Computed values

LaAg [R-3m]; PBEsol; density of states within about 0.4 eV of the Fermi energy 1.085 states/eV per atom
VW3 [Fm-3m]; PW91; theoretical E_gap 0.00 eV
Ti2Li [I4/mmm]; PET-OMat-S (machine-learned potential); volume 18.1 Å³ per atom
rhombohedral AsF6Li [R-3]; PBE; theoretical E_gap 5.11 eV
hexagonal YAuO2 (yttrium gold oxide) [P63/mmc]; PBEsol; volume 16.2 Å³ per atom
CaMgS2 [P4/mmm]; PBEsol; volume 20.1 Å³ per atom
Cu, at 8 GPa; PBEsol; volume 10.8 Å³ per atom [experiment: Cu (Fm-3m) at ambient pressure: volume = 11.49 Å³/atom (180 K, diffraction)]
hexagonal TaW2N3 (tantalum tungsten nitride) [P-62m]; MACE-MPA-0 (machine-learned potential); K0 462 GPa
rock-salt ClLi, at 7.5 GPa; PBEsol (remark: without LO-TO splitting); highest phonon wavenumber at q = 0 (without LO–TO splitting) 313 cm-1 [experiment: ClLi (Fm-3m): highest zone-centre phonon = 201 cm⁻¹ (film, far-infrared transmission)]
tetragonal Ti-Rh-Al compound TiRhAl2 [P4/mmm]; PBEsol; resistivity ρ at 300 K 24.1 μΩ·cm
fluorite-type AuGa2; PBEsol (remark: doubtful); resistivity ρ at 300 K 9.7 μΩ·cm [experiment: resistivity = 13 μΩ cm (295 K, quoted from Jan et al.)]
trigonal CdO6Sb2 [P-31m]; AM05; volume 13.2 Å³ per atom
ScInN2 [P-4m2], +2% biaxial strain in the (001) plane; PBEsol; G_VRH 43.68 GPa; E_VRH 118.1 GPa; elastic constant C11 223.0 GPa; elastic constant C12 80.69 GPa; elastic constant C13 118.6 GPa
WTaAl2 [P4/mmm], on the lattice of TiTaAl2; PBEsol; min. optical phonon freq. at Γ (imag. as negative) 77.69 cm-1
cubic SrS (strontium sulfide) [Fm-3m], on the lattice of BaS; PBEsol; theoretical E_gap 2.61 eV [experiment: unstrained SrS (Fm-3m): band gap = 4.32 eV (an indirect gap, at an unstated temperature)]
rock-salt HfN; r2SCAN; volume 11.6 Å³ per atom [experiment: volume = 11.53 Å³/atom (diffraction)]
cubic Mg-Ru compound MgRu2 [Fd-3m]; PBEsol; min. optical phonon freq. at Γ (imag. as negative) -90.32 cm-1
rock-salt CHf [Fm-3m]; PBEsol; K0 249 GPa [experiment: bulk modulus = 243 GPa (rock salt, single crystal, from measured single-crystal elastic constants)]
wurtzite AsIn; PBEsol; G_VRH 25.43 GPa; E_VRH 66.18 GPa; elastic constant C11 92.07 GPa; elastic constant C12 41.81 GPa; elastic constant C13 30.81 GPa; elastic constant C33 108.8 GPa [experiment: AsIn (F-43m): Young's modulus = 76 GPa (polycrystal); AsIn (zincblende, F-43m): shear modulus = 31.4 GPa (isotropic polycrystal average)]
orthorhombic HfTaB4 (hafnium tantalum boride) [Pmmm]; PBEsol; longitudinal sound speed in the polycrystalline material 7.180 km s⁻¹; transverse wave speed cT in a polycrystalline solid 4.500 km s⁻¹; θD^el 700.2 K
tetragonal ordered Ti0.5Hf0.5C [P4/mmm]; LDA; density of states within about 0.2 eV of the Fermi energy 0.153 states/eV per atom; average Fermi velocity 5.249 10⁵ m/s; free-carrier plasma energy averaged over all directions 3.487 eV; ħω_p,ab 3.466 eV; free-carrier plasma energy in the c direction 3.528 eV; (ρλ)_avg over directions 25.00 10⁻¹⁶ Ω m²
wurtzite BP, at 4 GPa; HSE06@PBE; theoretical E_gap 1.56 eV [experiment: BP (zinc blende, F-43m) at ambient pressure: band gap = 2.0 eV]
AlB2-type B2Zr; PBE; density of states within about 0.2 eV of the Fermi energy 0.104 states/eV per atom
tetragonal CN3Zr4 [P4/mmm]; PET-OMAD-S (machine-learned potential); ΔHf -1.74 eV atom⁻¹
hexagonal La-Ru compound LaRu2 [P6/mmm]; PBEsol; ρ0λ within the basal plane 9.166 10⁻¹⁶ Ω m²; c-axis resistivity–mean free path product 17.12 10⁻¹⁶ Ω m²
tetragonal NiP4Si3 [I-42m]; PET-MAD-S 1.6+D3(BJ) (machine-learned potential); directionally averaged lattice thermal conductivity κL at 300 K 27.13 W/(m K); basal-plane (⊥ c) lattice thermal conductivity at T = 300 K 28.30 W/(m K); κL along the c axis at 300 K 24.79 W/(m K); average κL at 300 K (isotopically pure) 27.87 W/(m K) [experiment: thermal conductivity = 10 W/(m K) (polycrystal, 300 K, PPMS thermal transport option)]
trigonal AlBN2 [P3m1], -0.75% uniaxial strain along [1-100]; PBEsol; CBM effective mass 0.49 m_e
HfTiN2 [P4/nmm], 2 + 2 superlattice; PBE; theoretical E_gap 0.00 eV
rock-salt MgS [Fm-3m], +2% biaxial strain in the (001) plane, other dimensions held; PBE+D3(BJ); CBM effective mass 0.34 m_e
rock-salt FRb [Fm-3m], at 2 GPa; LDA; CBM effective mass 0.45 m_e
hexagonal Ir-Al compound IrAl3 [P63/mmc], -3% biaxial strain in the (0001) plane; r2SCAN; density of states within about 0.2 eV of the Fermi energy 0.200 states/eV per atom; strain energy per atom 41.76 meV atom⁻¹; mean in-plane stress (negative in compression) -15.63 GPa
cubic Na3Sb; PBE+D3(BJ); volume 25.2 Å³ per atom [experiment: Na3Sb (P63/mmc): volume = 29.48 Å³/atom (diffraction)]